[rev-vdW-DF2] TaMoSSe3 (P3m1): volumetric mass density = 7.435 g/cm³, mean distance to the closest neighbouring atom = 2.538 Å, a = 3.361 Å, c-axis length = 12.46 Å, avg. NN distance at the Mo site (6 neighbors) = 2.565 Å
[r2SCAN] HfV3O6 (#148): volumetric mass density = 5.984 g/cm³, mean distance to the closest neighbouring atom = 1.911 Å, a = 7.754 Å, c-axis length = 13.66 Å, avg. NN distance at the V site (5 neighbors) = 2.001 Å
[r2SCAN] V5Ru4Ir (#123): volumetric mass density = 10.44 g/cm³, mean distance to the closest neighbouring atom = 2.577 Å, a = 2.897 Å, c-axis length = 16.14 Å, avg. NN distance at the Ir site (14 neighbors) = 2.852 Å
[HSE06+D3] CS2 (#166): volumetric mass density = 1.397 g/cm³, mean distance to the closest neighbouring atom = 1.541 Å, a = 6.783 Å, c-axis length = 6.813 Å, average first-shell bond length around the S site = 1.541 Å [observed: CS2 (phase not stated): density 1.5539 g/cm³ (157.5 K)]
[rVV10] Ti2MoSe2Te4 (#156): volumetric mass density = 6.037 g/cm³, mean distance to the closest neighbouring atom = 2.730 Å, a = 3.637 Å, c-axis length = 20.65 Å, avg. NN distance at the Ti site (6 neighbors) = 2.711 Å
[r2SCAN] Ca4As2HBr (#166), R-3m-ordered, unlike-pair fraction 20%: volumetric mass density = 3.096 g/cm³, mean distance to the closest neighbouring atom = 2.868 Å, a = 4.232 Å, c-axis length = 81.14 Å
[PBEsol] VNi3AlGa (#99): volumetric mass density = 7.642 g/cm³, mean distance to the closest neighbouring atom = 2.489 Å, a = 2.679 Å, c-axis length = 9.800 Å, avg. NN distance at the V site (12 neighbors) = 2.584 Å
[PBEsol] LaNiSi (I41md): volumetric mass density = 6.334 g/cm³, mean distance to the closest neighbouring atom = 2.569 Å, a = 4.142 Å, c-axis length = 13.80 Å, avg. NN distance at the La site (12 neighbors) = 3.130 Å [observed: a = 4.178, c = 14.066 Å (powder XRD)]
[r2SCAN] Cr3Ir13 (Amm2) (remark: doubtful: two programs disagree under PBEsol): volumetric mass density = 19.75 g/cm³
[r2SCAN] InBAs2 (#8): volumetric mass density = 5.516 g/cm³, mean distance to the closest neighbouring atom = 2.246 Å, a = 13.38 Å, b-axis length = 7.900 Å, c-axis length = 6.612 Å, β angle of the conventional unit cell = 108.3 deg
[r2SCAN] Au2Cu2SnBi (#65): volumetric mass density = 12.22 g/cm³, mean distance to the closest neighbouring atom = 2.700 Å, a = 6.002 Å, b-axis length = 12.68 Å, c-axis length = 6.059 Å
[r²SCAN+rVV10] HfZrWSe6 (#149): volumetric mass density = 7.295 g/cm³, mean distance to the closest neighbouring atom = 2.594 Å, a = 6.257 Å, c-axis length = 6.227 Å, avg. NN distance at the W site (6 neighbors) = 2.574 Å
[HSE06] LiSbO3 (#167): volumetric mass density = 5.709 g/cm³, mean distance to the closest neighbouring atom = 1.924 Å, a = 5.141 Å, c-axis length = 13.47 Å, avg. NN distance at the Sb site (6 neighbors) = 1.974 Å
[r2SCAN] CsLaTi2O6 (P4/mmm): volumetric mass density = 6.091 g/cm³, mean distance to the closest neighbouring atom = 2.141 Å, a = 4.003 Å, c-axis length = 7.885 Å, avg. NN distance at the Ti site (6 neighbors) = 2.001 Å
[PBEsol] LaCoGe (P4/nmm), spins alternating (100) planes: volumetric mass density = 7.556 g/cm³, mean distance to the closest neighbouring atom = 2.596 Å
[r2SCAN] TaNiAgAl (#216): volumetric mass density = 10.51 g/cm³, mean distance to the closest neighbouring atom = 2.678 Å, a = 6.185 Å, avg. NN distance at the Ta site (8 neighbors) = 2.678 Å
[r2SCAN] TaW7 (#65): volumetric mass density = 18.92 g/cm³, mean distance to the closest neighbouring atom = 2.751 Å, a = 6.366 Å, b-axis length = 8.999 Å, c-axis length = 4.498 Å, closest interatomic contact involving tungsten = 2.746 Å
[r2SCAN] Co2PdAl4 (#44): volumetric mass density = 5.984 g/cm³, mean distance to the closest neighbouring atom = 2.461 Å, a = 2.824 Å, b-axis length = 3.449 Å, c-axis length = 18.93 Å, avg. NN distance at the Pd site (12 neighbors) = 2.697 Å
[r2SCAN] Ga3B3As4Sb2 (#156): volumetric mass density = 5.502 g/cm³, mean distance to the closest neighbouring atom = 2.253 Å, a = 3.809 Å, c-axis length = 18.85 Å, avg. NN distance at the B site (4 neighbors) = 2.271 Å
[r²SCAN+D3(BJ)] La2OIBr (C2/m): volumetric mass density = 5.147 g/cm³, mean distance to the closest neighbouring atom = 2.668 Å, a = 21.25 Å, b-axis length = 4.227 Å, c-axis length = 7.219 Å, β angle of the conventional unit cell = 95.04 deg
[r²SCAN+D3(BJ)] BiIn2TiTe6 (#8): volumetric mass density = 6.650 g/cm³, mean distance to the closest neighbouring atom = 2.861 Å, a = 20.54 Å, b-axis length = 4.152 Å, c-axis length = 7.376 Å, β angle of the conventional unit cell = 96.21 deg
[r2SCAN] YPd4Cu2Al (#166): volumetric mass density = 9.021 g/cm³, mean distance to the closest neighbouring atom = 2.571 Å, a = 4.368 Å, c-axis length = 22.35 Å, avg. NN distance at the Al site (8 neighbors) = 2.590 Å
[PBEsol] ScRu2BP (#63): volumetric mass density = 6.878 g/cm³, mean distance to the closest neighbouring atom = 2.128 Å, a = 3.665 Å, b-axis length = 11.06 Å, c-axis length = 6.882 Å, avg. NN distance at the Sc site (4 neighbors) = 2.558 Å
[PBEsol] BiScOS2 (#129): volumetric mass density = 5.908 g/cm³, mean distance to the closest neighbouring atom = 2.388 Å, a = 3.778 Å, c-axis length = 13.16 Å, avg. NN distance at the Bi site (4 neighbors) = 2.298 Å
[r2SCAN] Cr2AlN (P63/mmc): volumetric mass density = 5.202 g/cm³, mean distance to the closest neighbouring atom = 2.178 Å, a = 2.866 Å, c-axis length = 13.01 Å, avg. NN distance at the Cr site (3 neighbors) = 2.009 Å
[r2SCAN] Sn4SSe3 (#12): volumetric mass density = 5.809 g/cm³, mean distance to the closest neighbouring atom = 2.958 Å, a = 14.00 Å, b-axis length = 4.221 Å, c-axis length = 7.304 Å, β angle of the conventional unit cell = 99.95 deg
[r2SCAN] Nb6AlSb (#200): volumetric mass density = 8.165 g/cm³, mean distance to the closest neighbouring atom = 2.638 Å, a = 5.237 Å, avg. NN distance at the Sb site (12 neighbors) = 2.945 Å
[PBEsol] MnCo2Fe8 (#12): volumetric mass density = 8.594 g/cm³, mean distance to the closest neighbouring atom = 2.412 Å, a = 14.26 Å, b-axis length = 2.776 Å, c-axis length = 6.273 Å, β angle of the conventional unit cell = 105.4 deg
[PBEsol] LiCd2GaTe4 (#82): volumetric mass density = 5.345 g/cm³, mean distance to the closest neighbouring atom = 2.685 Å, a = 6.307 Å, c-axis length = 12.69 Å, avg. NN distance at the Te site (4 neighbors) = 2.738 Å
[PBEsol] W7Ni (#229): volumetric mass density = 18.44 g/cm³, mean distance to the closest neighbouring atom = 2.700 Å, a = 6.235 Å, avg. NN distance at the W site (8 neighbors) = 2.700 Å
[HSE06] SrPb3Po4 (Pm-3m): volumetric mass density = 8.550 g/cm³, mean distance to the closest neighbouring atom = 3.348 Å, a = 6.695 Å, avg. NN distance at the Pb site (6 neighbors) = 3.348 Å
[r2SCAN] NbB12 (#225): volumetric mass density = 3.738 g/cm³, mean distance to the closest neighbouring atom = 1.744 Å, a = 7.341 Å, avg. NN distance at the Nb site (24 neighbors) = 2.725 Å